First-principles data

At the r²SCAN level, cubic Al4N3P (space group P-43m) shows a volume of 13 Å³/atom.
At the PBE level, Hf5CN4 (space group R-3m) (-0.8% biaxial strain in the (0001) plane) shows a volume of 12 Å³/atom.
According to PBE, rhombohedral Mn3Fe3O8 (space group R-3m) (remark: not the ground state) has a volume of 11 Å³/atom.
At the MACE-MPA-0 (machine-learned potential) level, VSi (space group Cmmm) shows a volume of 13 Å³/atom.
According to CHGNet 0.3.0 (machine-learned potential), spinel MgGa2O4 (space group Fd-3m) (at 10 GPa) has a volume of 10 Å³/atom.
According to PBEsol, monoclinic ordered RuGe0.5Si0.5 (space group P21) (-1% biaxial strain parallel to (001)) has a volume of 13 Å³/atom.
At the PBEsol level, rhombohedral KLiNb2O6 (space group R32) shows a volume of 12 Å³/atom.
At the PBEsol level, orthorhombic ScHfMo2Ga2 (space group Amm2) (uniaxial [010] strain of +1.5%) shows a volume of 17 Å³/atom.
When HgS (F-43m) is measured, the volume is 25.05 Å³/atom (diffraction). According to r²SCAN, β-HgS (space group F-43m) has a volume of 26 Å³/atom.
According to r2SCAN+D3(BJ), tetragonal LaBiAl2O6 (space group P42/mcm) (-1% biaxial strain parallel to (001)) has a volume of 11 Å³/atom.
According to PBEsol, rhombohedral ordered Hf0.6Zr0.4O2 (space group R-3m) (pressurized to 4 GPa) has a volume of 11 Å³/atom.
At the EAM (force field) level, orthorhombic MoFe (space group Cmme) shows a volume of 14 Å³/atom.
According to revPBE, orthorhombic Sn2GePb (space group I212121) has a volume of 37 Å³/atom.
As measured, unstrained LiIO3 (P63) has a volume of 13.44 Å³/atom (diffraction). At the PBE level, hexagonal lithium iodate (+1% biaxial strain parallel to (0001)) shows a volume of 14 Å³/atom.
Experiment gives InP (F-43m) a volume of 25.41 Å³/atom (diffraction). At the PBE+D3(BJ) level, zinc-blende InP (space group F-43m) shows a volume of 26 Å³/atom.
Measurements on TlCl (Pm-3m) find a volume of 29.68 Å³/atom (diffraction). At the PET-MAD-S 1.6 (machine-learned potential) level, rock-salt thallium(I) chloride shows a volume of 33 Å³/atom.
In experiments on unstrained BaMnO3 (R-3m), the volume is 12.93 Å³/atom (diffraction). According to PET-OMat-S (machine-learned potential), 4H-barium manganite (+1.5% biaxial strain parallel to (11-20)) (remark: not the ground state) has a volume of 14 Å³/atom.
According to GFN1-xTB (tight binding), trigonal Co2NiSi6 (space group P-3m1) (+2.4% biaxial strain parallel to (11-20)) has a volume of 14 Å³/atom.
At the SevenNet-0 (machine-learned potential) level, orthorhombic Ir2RuCuAl8 (space group Cmmm) shows a volume of 17 Å³/atom.
Measurements on CaFCl (P4/nmm) find a volume of 17.23 Å³/atom (diffraction). At the SevenNet-l3i5 (machine-learned potential) level, rorisite (CaFCl) (space group P4/nmm) shows a volume of 18 Å³/atom.
In the lab, Hf (P63/mmc) shows a volume of 22.35 Å³/atom (diffraction). At the LDA level, cubic hafnium (space group Fm-3m) shows a volume of 21 Å³/atom.
According to LDA, hexagonal Pt2Sn (space group P63/mmc) (pressurized to 20 GPa) has a volume of 15 Å³/atom.
At the PBEsol level, monoclinic In2GaAlO6 (space group Cm) shows a volume of 11 Å³/atom.
According to PET-OMat-S (machine-learned potential), orthorhombic Ru3NiPt2Al6 (space group Cmmm) has a volume of 14 Å³/atom.
At the SevenNet-l3i5 (machine-learned potential) level, monoclinic Ga2Al2GeO8 (space group Cm) (+0.8% biaxial strain parallel to (001)) shows a volume of 11 Å³/atom.
Experiment gives YAg (Pm-3m) a volume of 23.70 Å³/atom (diffraction). According to r²SCAN, orthorhombic YAg (space group Cmcm) has a volume of 25 Å³/atom.
According to PBE+U, monoclinic Sr2CoFeF9 (space group P21) has a volume of 14 Å³/atom.
At the PET-MAD-S 1.6 (machine-learned potential) level, rhombohedral TiMoC2 (space group R-3m) (uniaxial [0001] strain of -1.2%) shows a volume of 10 Å³/atom.
According to PET-MAD-S 1.6 (machine-learned potential), rhombohedral Cs4BaBr6 (space group R-3c) has a volume of 46 Å³/atom.
At the PBE level, hexagonal Cd2In2O5 (space group P63/mmc) shows a volume of 15 Å³/atom.
At the PBEsol level, cubic KLaZrNbO6 (space group F-43m) (pressurized to 2.5 GPa) shows a volume of 13 Å³/atom.
At the LDA level, monoclinic CaSn2CdO4 (space group Pm) shows a volume of 17 Å³/atom.